Computed values

r2SCAN+SOC gives B2 MnPd in Pm-3m (remark: not the ground state) a magnetic moment of 2.27 μB/atom. r2SCAN+rVV10 gives Ti2Co4Al3 in No. 164 a magnetic moment of 0.44 μB/atom. DFT-LDA predicts that CsCrTe2 in No. 160 (at 1.5 GPa) has a magnetic moment of 0.75 μB/atom. GGA-PBEsol gives TaMnAu6 in No. 12 a magnetic moment of 0.52 μB/atom. r²SCAN gives Mn2CoPb3 in Cmmm a magnetic moment of 1.55 μB/atom. HSE predicts that TmCuGe in No. 186 (+2.4% uniaxial strain along [11-20]) has a magnetic moment of 0.67 μB/atom. AM05 predicts that FeAg3F7 in No. 65 (+1.8% shear strain between [100] and [001]) has a magnetic moment of 0.37 μB/atom. optB88-vdW gives CaCuFeGe2 in No. 119 (remark: not the ground state) a magnetic moment of 0.38 μB/atom. Experimentally, Ca2FeMoO6 (monoclinic double perovskite, P21/c) has a saturation moment per atom of 0.37 μB (ceramic, SQUID magnetometry). HSE gives Ca2FeMoO6 in No. 123 (remark: doubtful) a magnetic moment of 0.40 μB/atom. r²SCAN gives Fe3B in No. 62 (+2% biaxial strain in the (010) plane, other dimensions held) a magnetic moment of 1.85 μB/atom. SOGGA predicts that YCo3Ni2 in No. 191 (spins parallel) has a magnetic moment of 0.77 μB/atom. vdW-DF-C09 predicts that Sc3CoAu2 in No. 123 has a magnetic moment of 0.07 μB/atom. HSE12s predicts that NbCrSe5 in No. 11 has a magnetic moment of 0.43 μB/atom. GGA-PBEsol gives VNi7 in No. 187 (on the lattice of HfNi7) a magnetic moment of 0.07 μB/atom. r²SCAN gives Fe6Cu3PdRu2 in No. 123 a magnetic moment of 1.39 μB/atom. GGA-PBEsol predicts that MnIr2Al4 in No. 166 has a magnetic moment of 0.44 μB/atom.